According to LDA, trigonal Ga2In2STe3 [P3m1] ((0001) biaxial strain, ε∥ = +3%, ε⊥ = 0) has an E(ε) − E(0) of 14.13 meV per atom and a ⟨σ∥⟩ (tension positive) of 2.421 GPa.
According to optB88-vdW, trigonal CrSeTe [P3m1] has a net magnetic moment μ of 0.79 Bohr magnetons per atom.
At the r2SCAN level, orthorhombic Cd2MgS3 [Immm] shows a cell volume per atom of 19.5 A^3/atom.
According to rev-vdW-DF2, AgTaCl6 [R-3] (at 1.5 GPa) has a frequency of the lowest Γ-point optical mode (negative values denote imaginary frequencies) of 49.62 cm^-1.
According to LDA, trigonal Ba2SH2 [P-3m1] has an electron effective mass of 0.67 m_e.
According to LDA, tetragonal Ca4RbKCs2Sb4 [I4mm] (-1.5% uniaxial deformation along [100]) has a cell volume per atom of 38.3 A^3/atom.
At the PBEsol level, trigonal Zn3Hg3Cd2S8 [P3m1] shows an elastic stiffness constant C33 of 120.6 GPa, an elastic stiffness constant C44 of 17.83 GPa, a Poisson's ratio (Voigt–Reuss–Hill average) of 0.357, a polycrystalline longitudinal sound velocity of 3.969 km/s, an aggregate shear-wave velocity VS of 1.872 km/s and a θD from the mean sound velocity of 221.3 K.
At the HSE06 level, rhombohedral Bi2PS [R-3m] shows a frequency of the lowest Γ-point optical mode (negative values denote imaginary frequencies) of -54.81 cm^-1.
According to PET-OMAD-S (machine-learned potential), tetragonal LiAg2AsSe4 [I-4] has a cell volume per atom of 24.4 A^3/atom.
At the PBEsol level, rhombohedral SnPd5 [R32] shows an average DOS within approximately ±0.2 eV of the Fermi level of 0.639 states/eV per atom, a Hill shear modulus of 51.83 GPa, a polycrystalline Young's modulus (Hill) of 142.4 GPa, an elastic stiffness constant C11 of 271.3 GPa, an elastic stiffness constant C12 of 167.1 GPa and an elastic stiffness constant C13 of 131.4 GPa.
According to r²SCAN+D3(BJ), 2H-TaS2 [P63/mmc] (-1.5% uniaxial strain along [1-100]) (remark: without LO-TO splitting) has a highest optical phonon frequency at Γ of 408 cm^-1. When unstrained TaS2 (2H, P63/mmc) is measured, the highest zone-centre phonon is 400 cm⁻¹ (Raman spectroscopy).
According to r2SCAN, SrAlInSnO6 [R3] has an electron effective mass of 0.28 m_e.
According to G0W0+BSE, rhombohedral AgNaF6 [R-3] (+2% uniaxial deformation along [1-100]) has a binding energy E_bind of the lowest momentum-direct exciton of 3.805 eV.
At the HSE06 level, monoclinic Pd3Hg2 [C2/m] shows a frequency of the lowest Γ-point optical mode (negative values denote imaginary frequencies) of 81.80 cm^-1.
At the r2SCAN level, chalcopyrite cadmium silicon diphosphide shows a cell volume per atom of 21.2 A^3/atom.
According to RS-DDH, AlScN2 [C2/m] (-3% biaxial strain in the (100) plane) has a calculated energy gap of 1.61 eV.
According to r2SCAN, monoclinic Ag3As11 [Cm] ((001) biaxial strain, ε∥ = +2%, ε⊥ = 0) has an E(ε) − E(0) of 5.512 meV per atom.
According to r2SCAN, cubic InCu4La [F-43m] ((001) biaxial strain, ε∥ = +2%, ε⊥ = 0) has an E(ε) − E(0) of 8.573 meV per atom and a ⟨σ∥⟩ (tension positive) of 3.920 GPa.
According to r²SCAN+SOC, YAgIn5 [P4/mmm] has an average DOS within approximately ±0.2 eV of the Fermi level of 0.408 states/eV per atom.
At the PBEsol level, rhombohedral AlIn4PAs4 [R3m] shows a frequency of the lowest Γ-point optical mode (negative values denote imaginary frequencies) of 32.80 cm^-1.
According to HSE06, TiNbC [Cm] has a calculated energy gap of 0.00 eV.
According to PET-OMat-S (machine-learned potential), tetragonal AlSc4N5 [I4/m] has an elastic stiffness constant C44 of 164.7 GPa, a Poisson's ratio (Voigt–Reuss–Hill average) of 0.207, a polycrystalline longitudinal sound velocity of 9.734 km/s, an aggregate shear-wave velocity VS of 5.918 km/s and a θD from the mean sound velocity of 875.2 K.
At the LDA level, Ba2TiPbO6 [Amm2] (remark: doubtful: it includes the strain energy of another functional's geometry) shows an enthalpy of formation of -2.73 eV/atom.
According to HSE06, monoclinic Mo3V2Nb [C2/m] has a frequency of the lowest Γ-point optical mode (negative values denote imaginary frequencies) of 183.2 cm^-1.
According to HSE06, tetragonal CoZr2 [I4/mmm] (remark: without LO-TO splitting) has a highest optical phonon frequency at Γ of 222 cm^-1.
At the r²SCAN+rVV10 level, PbGe3 [R-3m] shows an enthalpy of formation of 0.18 eV/atom.
According to PET-OMAD-S (machine-learned potential), cubic SnCd6O8 [Fm-3m] (remark: without LO-TO splitting) has a highest optical phonon frequency at Γ of 511 cm^-1.
At the PET-OMat-S (machine-learned potential) level, tetragonal Ga3Ag [P4/mmm] shows an elastic stiffness constant C11 of 56.76 GPa, an elastic stiffness constant C12 of 61.49 GPa, an elastic stiffness constant C13 of 41.46 GPa, an elastic stiffness constant C33 of 63.68 GPa and an elastic stiffness constant C44 of -7.23 GPa.
According to PBEsol, hexagonal CuNiSr2P2 [P-6m2] (remark: doubtful) has an unscreened plasma frequency along c of 0.374 eV and a product of resistivity and electron mean free path along the c direction of 403.9 10⁻¹⁶ Ω m².
At the LDA level, rhombohedral Al3NiTi2 [R-3m] shows a cell volume per atom of 14.2 A^3/atom.
According to PBEsol, 4H-carborundum [P63mc] has a cell volume per atom of 10.3 A^3/atom. Experimentally, SiC (R3m) has a volume of 10.33 Å³/atom (diffraction).
According to r2SCAN, trigonal Hg4CdMgTe6 [P3m1] has a frequency of the lowest Γ-point optical mode (negative values denote imaginary frequencies) of 14.88 cm^-1.